{"compound": "CuBS2", "space_group": "P2_1/c", "method": "hybrid DFT (HSE06)", "theoretical minimum vertical gap between the valence and conduction bands [eV]": 2.42, "measured": "CuBS2 (I-42d): optical gap 3.61 eV (at an unstated temperature, by diffuse reflectance, on a powder)"}
{"compound": "YScFe4B4", "space_group": "P4/mmm", "method": "DFT (r2SCAN)", "total magnetic moment per atom [μB per atom]": 0.00}
{"compound": "SnLaF7", "space_group": "Pmmn", "method": "hybrid DFT (HSE06)", "theoretical minimum vertical gap between the valence and conduction bands [eV]": 7.04}
{"compound": "Zr2Nb4Al4C9", "space_group": "R-3m", "method": "DFT (r2SCAN)", "crystal density [g/cm^3]": 5.80, "decomposition energy ΔEd (compound minus competing phases) [meV/atom]": 40, "atomisation energy per atom [eV atom⁻¹]": 6.85, "N(EF) [per eV per atom]": 0.26}
{"compound": "Sr3I6Br2", "space_group": "C2/m", "method": "hybrid DFT (HSE06)", "volume per atom [Å³/atom]": 64.0}
{"compound": "InPt2Ba2", "space_group": "C2/c", "method": "DFT (r2SCAN)", "total magnetic moment per atom [μB per atom]": 0.00}
{"compound": "Sc3Ru2Si3", "space_group": "Cmcm", "method": "DFT (r2SCAN)", "ΔEf [eV atom⁻¹]": -0.94}
{"compound": "KTaSe3", "space_group": "P21/c", "method": "hybrid DFT (HSE06)", "theoretical band gap [eV]": 0.58}
{"compound": "AgSbP2S6", "space_group": "P-31c", "method": "PBEsol, on the structure from r2SCAN+rVV10", "PBEsol high-frequency dielectric constant": 8.36}
{"compound": "magnesium silver antimonide (MgAgSb)", "space_group": "P4/nmm", "method": "DFT (r2SCAN)", "ΔEf [eV atom⁻¹]": -0.17}
{"compound": "LiCrVCl6", "space_group": "Pnn2", "method": "DFT (PBE)", "largest site-resolved magnetic moment [μ_B]": 2.96, "magnetisation μ0M [T]": 0.37, "energy by which FM order is favored over the best competing order [meV per magnetic atom]": 18}
{"compound": "LiTlCl2", "space_group": "I4/mcm", "method": "DFT (r2SCAN)", "ΔEf [eV atom⁻¹]": -1.59}